tetragonal YAu₂ (space group I4/mmm, No. 139), using the ScAu₂ cell parameters / PET-OMAD-S (machine-learned potential) (remark: without LO-TO splitting) / top optical phonon: 222 cm-1
Mo (space group Im-3m), +1.5% shear strain between [110] and [001] / PBEsol / mean distance to the nearest neighbour: 2.691 Å / shortest distance from Mo to its first shell of neighbours: 2.691 Å / longest distance from Mo to its first shell of neighbours: 2.729 Å
wurtzite cadmium monosulfide (space group P6₃mc, No. 186) / GW (G0W0@PBE) / calculated smallest direct gap: 2.055 eV; vs lab value: band gap 2.42 eV
metallic silver (Ag) / PBEsol / volume: 16.6 Å³/atom; vs lab value: volume 17.06 Å³/atom (diffraction)